orthorhombic LaScO3 in Pnma; DFT-r2SCAN; mean atomic volume 13.3 Å³/atom; vs observed: volume 13.31 Å³/atom (diffraction)
Ba2BrF2 in P4/nmm; optB86b-vdW; mean atomic volume 28.3 Å³/atom
SbAsTe3 in P-3m1; optB86b-vdW; mean atomic volume 30.8 Å³/atom
LaOI in P4/nmm; r2SCAN+rVV10; mean atomic volume 26.3 Å³/atom; vs observed: volume 26.12 Å³/atom (diffraction)
Hg2SeO2F2 in P2/c; r2SCAN+D4; mean atomic volume 17.7 Å³/atom
lithium zinc vanadium oxide (LiZnVO4) in Cmcm; DFT-r2SCAN; mean atomic volume 10.7 Å³/atom
Hf-Ta-Tc compound HfTaTc in I4mm; DFT-r2SCAN; mean atomic volume 17.6 Å³/atom
Na2Ca3AgAs3 in Amm2; DFT-HSE06; mean atomic volume 23.4 Å³/atom